Computed values

1. BaSbAsO6 [P312, No. 149], under 8 GPa: DFT-HSE06 computed bandgap energy 5.44 eV
2. BiInCsH [P3m1, No. 156]: DFT-HSE06 computed bandgap energy 0.43 eV
3. Cu2Nb2Sr [I4/mmm, No. 139], same cell size and shape as SrNb2Ir2: vdW-DF3-opt2 computed bandgap energy 0.00 eV
4. rutile GeO2, biaxial ε∥ = +1%, (110) plane: DFT-HSE06 computed bandgap energy 3.42 eV; vs experiment: unstrained GeO2 (rutile, P42/mnm): band gap = 4.68 eV
5. V2CdZnCu2O8 [C2/m, No. 12], +4.5% (001) biaxial strain, out-of-plane dimension fixed: DD-RSH-CAM computed bandgap energy 3.41 eV
6. Mg3Ni2Rh [P4/mmm, No. 123]: TM computed bandgap energy 0.00 eV
7. AlTaO4 [Cmmm], on the lattice of GaTaO4: TASK computed bandgap energy 3.13 eV
8. InFrO2 [I-42d, No. 122]: DD-r2SCANH computed bandgap energy 4.29 eV
9. Al3InN4 [Amm2, No. 38], -0.8% uniaxial strain parallel to [100]: DFT-HSE06 computed bandgap energy 3.15 eV
10. Al4TaSc [F-43m, No. 216]: MS1 computed bandgap energy 0.00 eV
11. NbAlPbSrO6 [F-43m, No. 216]: DFT-PBEsol computed bandgap energy 3.04 eV
12. GeSbF5 [C2/c, No. 15]: sX-LDA computed bandgap energy 3.29 eV
13. ScBa2O3F [P4/nmm, No. 129], same cell size and shape as Ba2YO3F: HSEsol computed bandgap energy 5.23 eV
14. Cu2Rh4Zr3Hf3 [I4/mmm, No. 139]: DFT-HSE06 computed bandgap energy 0.00 eV
15. stannite SnMnCu2Se4: DFT-HSE06 (remark: doubtful) computed bandgap energy 0.76 eV; vs experiment: SnMnCu2Se4 (kesterite, I-4): band gap = 0.88 eV (direct)
16. HfZr2S2Se4 [P3m1, No. 156], same cell size and shape as Zr2PtS2Se4: DFT-HSE06 computed bandgap energy 0.90 eV
17. LiNbO3-type TiMgO3 [R3c, No. 161]: PBEsol+DMFT computed bandgap energy 4.74 eV; vs experiment: TiMgO3 (R-3): band gap = 3.7 eV (298 K)
18. BSiPN4 [R3], +4.5% biaxial strain in the (10-10) plane, other dimensions held: sX-LDA computed bandgap energy 4.88 eV
19. OsTa2 [P-3m1, No. 164]: DFT-r2SCAN computed bandgap energy 0.00 eV
20. Ag2HfCl6 [R-3]: DSH computed bandgap energy 5.93 eV
21. IrZr2 [I4/mcm, No. 140]: rev-vdW-DF2 computed bandgap energy 0.00 eV; vs experiment: band gap = 0 eV (a metal, no gap)
22. HfSeS4 [P-1, No. 2]: HSE06+D3(BJ) computed bandgap energy 1.52 eV
23. Mo3V5 [P4/mmm, No. 123], same cell size and shape as Ta5Mo3: DFT-HSE06 computed bandgap energy 0.00 eV
24. MnTl2Cl5Br [I4mm, No. 107], same cell size and shape as Cs2MnCl5Br: r2SCAN0 computed bandgap energy 2.46 eV